Simulation summary

Crystal	Space group	Case	Method	Remark	Result	measured
SrSnO2	P21/m	-	DFT (LDA)	-	bulk modulus 34 GPa	-
Al2O2Se	#139	-	MACE-MPA-0 (machine-learned potential)	without LO-TO splitting	highest zone-center phonon frequency 655 cm⁻¹	-
L12 Pt3Ag	-	-	PET-MAD-S 1.6 (machine-learned potential)	-	bulk modulus 197 GPa	-
CsCdF2I	#47	(001)-plane biaxial strain: -1%	DFT-PBEsol	-	calculated smallest direct gap 2.140 eV	-
MgLu2Al	#225	-	PW91	-	density of states within about 0.2 eV of the Fermi level 0.591 states/eV per atom; mean Fermi velocity 4.064 10⁵ m/s	-
Mg4ZrN4	#215	(001)-plane biaxial strain: +0.5%	optB88-vdW	-	hole mass (harmonic mean over directions) 1.207 m_e; energy relative to the unstrained cell 0.528 meV/atom; mean in-plane stress, positive in tension 1.232 GPa	-
MnCr2O4	#216	(001)-plane biaxial strain: -2%	DFT-PBEsol	-	density 5.153 g/cm³; mean distance to the nearest neighbour 1.974 Å; shortest distance from O to its first shell of neighbours 1.970 Å; longest distance from O to its first shell of neighbours 1.993 Å; strain normal to the (001) plane 2.402 %	unstrained MnCr2O4 (Fd-3m): density 4870 kg/m³
TaVS5	I4mm	at 3 GPa	DFT-PBE	-	density of states within about 0.2 eV of the Fermi level 0.537 states/eV per atom	-
SnSi11	Cm	-	PBE0@PBE	-	calculated smallest direct gap 1.546 eV	-
In2Ga3AlP6	Cm	-	GFN1-xTB (tight binding)	-	elastic Debye temperature 350.1 K	-
PbSi2N4	#6	-	DFT-PBE	-	density 6.014 g/cm³; mean distance to the nearest neighbour 1.835 Å; lattice constant a 7.866 Å; lattice constant b 3.109 Å; lattice constant c 7.976 Å; β of the conventional cell 115.3 °	-
HgSnSeTe	#46	6 GPa	DFT-PBE	-	longest distance from Se to its first shell of neighbours 3.002 Å; change in volume -16.23 %	-
HfP2S6	#43	-	DFT-PBEsol	doubtful	mean electron effective mass 1.69 electron masses	-
Ga4Se3S	#156	-	PBE+D3(BJ)	-	formation energy -0.6 eV per atom	-
InGaP2	#156	-	WC	-	calculated smallest direct gap 0.577 eV	InGaP2 (alloy, F-43m): band gap 1.9 eV (295 K)
α-Nb2C	#62	uniaxially strained by +1.6% along [010]	vdW-DF-cx	-	volume 14 Å³ per atom	-